Calculated properties

half-Heusler LiMgAs
functional: LDA
directionally averaged hole effective mass (harmonic mean): 0.281 m_0

hcp Y
functional: PBE
mean density of states in a window of roughly ±0.2 eV centred on E_F: 1.933 states/eV per atom
average band velocity magnitude at E_F: 2.810 10⁵ m/s
ħω_p (directional average): 3.989 eV
Drude ħω_p (ab-plane component): 3.340 eV
unscreened plasma frequency along c: 5.042 eV
(ρλ)_avg over directions: 10.32 10⁻¹⁶ Ω m²

C40 NbSi₂
functional: LDA
formation energy per atom: -0.6 eV atom⁻¹
expt.: formation enthalpy = -138 kJ/mol, or -0.477 eV/atom (298 K)

Ir2B (Fm-3m)
functional: PBEsol
remark: doubtful
λ_e-ph: 1.506
electronic mean free path ℓ at 300 K: 2.449 nm

NaCl-type KI
functional: PBEsol
cell volume per atom: 43 Å³ per atom
expt.: volume = 43.78 Å³/atom (diffraction)

MgCdZnS3 (P3m1)
functional: r2SCAN+D3(BJ)
calculated smallest direct gap: 2.306 eV

TiWC (I-4m2)
functional: r2SCAN
lowest zone-centre optic mode frequency (negative when imaginary): 115.7 cm-1

Pd (Fm-3m), at 5 GPa
functional: PBEsol
unit-cell edge length a: 3.845 Å
theoretical density: 12.43 g/cm3
average distance from each atom to its closest neighbor: 2.719 Å
minimum first-shell distance around Pd: 2.719 Å
d_max from Pd to its first coordination shell: 2.719 Å
relative volume variation: -2.273 %
expt.: Pd (Fm-3m) at ambient pressure: density = 12.02 g/cm³ (at STP); Pd (cubic, Fm-3m) at ambient pressure: a = 3.89 Å

Ba (Fm-3m)
functional: PBEsol
C44: 10.75 GPa

scheelite-type KTcO4 (I41/a)
functional: LAK
calculated smallest direct gap: 3.741 eV

white tin (Sn), (001)-plane biaxial strain: -1.6%
functional: r2SCAN
basal-plane resistivity scaling figure of merit (ρ_0λ): 8.406 10⁻¹⁶ Ω m²
ρ_0λ along c: 9.353 10⁻¹⁶ Ω m²

TiNb₂Ru₃ (P4/mmm)
functional: r2SCAN
calculated E_g: 0.0 eV